DFT results

Q: What does rSCAN give for Zr3CN2 (space group C2/m)?
A: The density of states N(E) averaged over approximately EF ± 0.4 eV is 0.282 states/eV per atom.

Q: What does PBE+D3 give for Bi2S (space group P-3m1)?
A: The calculated band gap Eg is 0.00 eV.

Task: estimate the DFT-LDA result for Nb2WMoS8 (space group Pmm2) (remark: doubtful: it includes the strain energy of another functional's geometry).
Answer: ΔHf -1.14 eV atom⁻¹

Experiment gives CuCNS (P63mc) a = 3.856, c = 10.97 Å (β, 2H, single crystal, X-ray diffraction). Experiment gives CuCNS (phase not stated) a density of 2.84 g/cm³.
Task: estimate the GGA-PBEsol result for 2H beta-CuCNS.
Answer: a-axis length 3.762 Å, c 10.86 Å, density 3.033 g/cc and avg. NN distance rNN 1.468 Å

Q: What does PBEsol+D3(BJ) give for LiBeAs (space group P4/nmm) (+1.5% biaxial strain in the (110) plane)?
A: The softest optical mode frequency at q = 0 (negative if unstable) is 110.8 cm⁻¹.

Q: What does GGA-PBE give for InGaAl2N4 (space group P3m1)?
A: The mean atomic volume is 12.2 A^3/atom.

Q: What does GGA-PBEsol give for CoAgCu (space group P3m1) (+1.5% shear strain between [11-20] and [0001])?
A: The net spin moment is 0.00 μB/atom.

Q: What does PBE+D3(BJ) give for AgCuF2 (space group P4/mmm) (remark: doubtful)?
A: The density of states N(E) averaged over approximately EF ± 0.2 eV is 0.416 states/eV per atom.

Q: What does PBE+rVV10L give for Li4CaCdSn2 (space group R-3m)?
A: The mean atomic volume is 20.3 A^3/atom.

Experimentally, HfMo2 (Fd-3m) has a volume of 17.97 Å³/atom (diffraction).
Task: estimate the GGA-PBEsol result for HfMo2 (space group Fd-3m).
Answer: mean atomic volume 17.5 A^3/atom

Task: estimate the EAM (force field) result for Co2PtNi9 (space group P4/mmm) (remark: without LO-TO splitting).
Answer: ω_max(Γ) 312 cm⁻¹

Q: What does GGA-PBE give for GeSi2C3 (space group P63mc) (-2.4% biaxial strain in the (11-20) plane, other dimensions held)?
A: The calculated band gap Eg is 1.67 eV.

Q: What does revPBE give for LaYAl2O6 (space group R32)?
A: The average electron effective mass is 1.31 m0.

Task: estimate the DFT-LDA result for Re2SSeTe2 (space group P3m1) (on the lattice of W2SSeTe2).
Answer: density of states N(E) averaged over approximately EF ± 0.2 eV 0.935 states/eV per atom and largest local magnetic moment (spin contribution) 0.000 μ_B

Q: What does GGA-PBE give for Ru2ZrN3 (space group P-3m1)?
A: The mean atomic volume is 11.1 A^3/atom.

Task: estimate the PET-OMat-S (machine-learned potential) result for Ti3SiO8 (space group C2/m).
Answer: mean atomic volume 10.0 A^3/atom

Task: estimate the rev-vdW-DF2 result for AlCoGeN (space group P-6m2) (at 1.5 GPa).
Answer: a-axis length 2.832 Å, c 14.83 Å, density 5.564 g/cc, avg. NN distance rNN 2.282 Å and average distance from the Co site to its 3 nearest neighbors 1.822 Å

Q: What does PBE+U give for Eu5Si2Sb2 (space group Cmce)?
A: The net spin moment is 4.06 μB/atom.

Task: estimate the PBE+D3(BJ) result for SbNbH8 (space group Cmmm).
Answer: density 4.033 g/cc, avg. NN distance rNN 1.468 Å, a-axis length 3.596 Å, lattice parameter b 5.751 Å, c 8.867 Å and average distance from the H site to its first coordination shell 1.348 Å

Q: What does rev-vdW-DF2 give for Ba2ZrTiO6 (space group Amm2)?
A: The average electron effective mass is 0.68 m0.

Q: What does SevenNet-0 (machine-learned potential) give for CoCuAl2 (space group P4/mmm)?
A: The softest optical mode frequency at q = 0 (negative if unstable) is 97.07 cm⁻¹.

Task: estimate the BLYP result for Ba2PNbO6 (space group P4/mmm) (remark: doubtful: it includes the strain energy of another functional's geometry).
Answer: ΔHf -2.52 eV atom⁻¹

Experimentally, MgZn2O3 (alloy, P63mc) has a band gap of 3.99 eV (film, optical transmission).
Q: What does HSE06@PBE give for MgZn2O3 (space group Cm)?
A: The calculated band gap Eg is 3.15 eV.

Task: estimate the DFT-LDA result for Sc3AlIn2N6 (space group P31m) (on the lattice of Ga3AlIn2N6).
Answer: average electron effective mass 0.29 m0

Task: estimate the r²SCAN result for TiTa5Ru6 (space group P2/m) (-1% biaxial strain in the (010) plane).
Answer: longest Ru bond length in the first coordination shell 3.078 Å and strain perpendicular to the (010) plane 0.999 %

Q: What does DFT-LDA give for HgZnS2 (space group P3m1) (-2.4% biaxial strain in the (0001) plane)?
A: The softest optical mode frequency at q = 0 (negative if unstable) is 33.31 cm⁻¹.

Task: estimate the PET-OMat-S (machine-learned potential) result for WMoO6 (space group P4/mmm) (at 4 GPa).
Answer: mean atomic volume 13.9 A^3/atom

Task: estimate the GGA-PBE result for Co2AgSn (space group Fm-3m) (remark: not the ground state).
Answer: ΔHf 0.23 eV atom⁻¹

Task: estimate the revPBE result for GaTiO3 (space group Pm-3m).
Answer: density of states N(E) averaged over approximately EF ± 0.2 eV 0.361 states/eV per atom

Task: estimate the GGA-PBEsol result for rhombohedral Ba2BiTaO6.
Answer: ΔHf -2.63 eV atom⁻¹

Experimentally, unstrained TiO2 (P42/mnm) has a volume of 10.40 Å³/atom (diffraction).
Q: What does GGA-PBEsol give for titanium dioxide (space group P3221) (+0.75% biaxial strain in the (0001) plane)?
A: The mean atomic volume is 19.8 A^3/atom.

Q: What does HSE06@PBE give for MgHgSeTe (space group R3m)?
A: The calculated smallest valence-to-conduction band gap at the same k-point is 1.017 eV.